Computed values

GGA-PBEsol run on Zr6VCrMn8 (I4/mmm) (remark: doubtful) finished: lowest zone-center optical phonon frequency (negative if imaginary) = 51.21 cm⁻¹
GFN1-xTB (tight binding) run on B2AsN (P-4m2) finished: orientationally averaged effective hole mass (harmonic average) = 0.384 m_e, arithmetic mean of the Voigt and Reuss shear moduli = 176.0 GPa, Young's modulus (Voigt–Reuss–Hill average) = 423.1 GPa, C11 = 518.3 GPa, C12 = 65.60 GPa
GGA-PBEsol run on Mg3MnO4 (Pmmm), +1.6% equibiaxial strain in (010) finished: largest Mn–ligand distance in the first coordination shell = 2.218 Å, relative change in the (010) interplanar spacing = -1.216 %
TASK run on InGa3Al4N8 (P3m1), at 6 GPa finished: theoretical minimum vertical band gap = 2.455 eV
r²SCAN run on AuAgSn4 (C2/m) (remark: doubtful) finished: DOS within ~0.4 eV of E_F = 0.377 states/eV per atom, energy difference ΔE with respect to the Imma phase = -12.36 meV atom⁻¹
r²SCAN run on Ni8AgAu (P2/m) finished: theoretical bandgap = 0.00 eV
EAM (force field) run on Fe2Co3PtNi2 (Cmmm) finished: arithmetic mean of the Voigt and Reuss shear moduli = 54.05 GPa, Young's modulus (Voigt–Reuss–Hill average) = 146.8 GPa, VRH Poisson's ratio = 0.358, longitudinal acoustic velocity (polycrystalline average) = 4.734 km/s, speed of sound (shear waves, polycrystal) = 2.224 km/s, θ_D from elastic constants = 331.0 K
PBEsol+D3(BJ) run on LaH3 (P63/mmc) finished: cell volume per atom = 11.5 Å³/atom
BEEF-vdW run on TiV3Pb2Ge2 (P3m1) (remark: doubtful) finished: net spin moment = 0.05 Bohr magnetons per atom
r²SCAN run on SrAgAl3Ga3 (P4mm), -1.5% equibiaxial strain in (100) finished: lattice parameter c = 7.910 Å, ρ = 5.051 g cm⁻³, mean nearest-neighbour (NN) spacing = 2.667 Å, minimum distance from Ag to its nearest neighbors = 2.585 Å, largest Ag–ligand distance in the first coordination shell = 2.669 Å, relative change in the (100) interplanar spacing = 1.192 %
r²SCAN+D3(BJ) run on HgAlBr4 (P-1) finished: E_form = -1.21 eV/atom
GGA-PBEsol run on MgCu2SiS2Se2 (C2) finished: orientationally averaged effective hole mass (harmonic average) = 0.470 m_e, arithmetic mean of the Voigt and Reuss shear moduli = 26.62 GPa, Young's modulus (Voigt–Reuss–Hill average) = 71.45 GPa, VRH Poisson's ratio = 0.342, longitudinal acoustic velocity (polycrystalline average) = 5.144 km/s
GGA-PBEsol run on B20 MnSi (P213), +1.5% uniaxial strain along [001] finished: DOS within ~0.2 eV of E_F = 0.687 states/eV per atom, spin polarization near the Fermi level = -37.08 %, largest atomic spin magnetic moment = 0.948 μ_B, total energy per atom referenced to zero strain = 2.650 meV atom⁻¹, uniaxial stress σ (positive in tension) = 5.150 GPa; vs measured: unstrained MnSi (B20, P213): ordered moment 0.4 μB (for Mn, approximate, low-temperature helical phase)
HSE06 run on Sn3Se4 (C2/m), -3% equibiaxial strain in (001) finished: DOS within ~0.2 eV of E_F = 0.292 states/eV per atom
HISS run on LaPt3Ge (P4mm) finished: theoretical bandgap = 0.00 eV
rMS-RPBEl run on Li2US3 (C2/m) finished: largest atomic spin magnetic moment = 2.012 μ_B
r²SCAN+D3(BJ) run on C7H5Br2NO2 (P-1) (remark: doubtful) finished: conduction-band effective mass = 5.60 m_e
GGA-PBEsol run on Co3Si2 (R-3m) finished: DOS within ~0.2 eV of E_F = 0.985 states/eV per atom, spin polarization near the Fermi level = -31.23 %, largest atomic spin magnetic moment = 0.223 μ_B
r²SCAN+D3(BJ) run on beta-As2Te3 (R-3m), +1.5% equibiaxial strain in (0001) finished: cell volume per atom = 28.3 Å³/atom; vs measured: unstrained As2Te3 (C2/m): volume 28.45 Å³/atom (diffraction)
GGA-PBEsol run on VSe (Cmcm), uniaxially strained by -1.5% along [010] finished: cell volume per atom = 16.7 Å³/atom; vs measured: unstrained VSe (P63/mmc): volume 16.59 Å³/atom (diffraction)
vdW-DF2 run on Rb2SiH6 (Fm-3m), -3% biaxial strain in the (111) plane finished: theoretical bandgap = 2.38 eV
MACE-MPA-0 (machine-learned potential) run on FeRuCo16 (C2/m) finished: arithmetic mean of the Voigt and Reuss shear moduli = 94.20 GPa, Young's modulus (Voigt–Reuss–Hill average) = 242.3 GPa, VRH Poisson's ratio = 0.286, longitudinal acoustic velocity (polycrystalline average) = 5.891 km/s, speed of sound (shear waves, polycrystal) = 3.223 km/s, θ_D from elastic constants = 478.4 K
r²SCAN run on ZrO2 (Pbcn) finished: cell volume per atom = 12.5 Å³/atom; vs measured: ZrO2 (P21/c): volume 11.88 Å³/atom (diffraction)
optB88-vdW run on SnGeSe2 (C2) (remark: doubtful: it includes the strain energy of another functional's geometry) finished: relative energy vs. C2/m ordering = -1.609 meV atom⁻¹
r²SCAN run on La7YO12 (Pm), -0.8% biaxial strain in the (001) plane finished: theoretical bandgap = 2.73 eV
N12 run on MnGa2Se4 (I-4), +1% uniaxial strain along [001] finished: theoretical bandgap = 0.47 eV; vs measured: unstrained MnGa2Se4 (I-4): band gap 2.5 eV (single crystal, 298 K, optical absorption edge)
MS2 run on SrNbF6 (Fm-3m) finished: cell volume per atom = 21.3 Å³/atom
r²SCAN run on InYTe2 (P4/mmm) finished: E_form = -0.93 eV/atom
PET-OMat-S (machine-learned potential) run on TiVPd10 (C2/m) finished: cell volume per atom = 15.0 Å³/atom
optB88-vdW run on MgTaCu4 (F-43m) finished: DOS within ~0.2 eV of E_F = 0.720 states/eV per atom
r²SCAN run on Cs3RhF6 (C2/m), +2% uniaxial strain along [010] finished: total energy per atom referenced to zero strain = 0.411 meV atom⁻¹, uniaxial stress σ (positive in tension) = 0.425 GPa
PBEsol+DMFT run on Fe2Ni9As (P4/mmm), at 2.5 GPa finished: maximum long-time d-shell magnetic moment in the paramagnetic phase = 2.525 μ_B, max. instantaneous d moment = 2.748 μ_B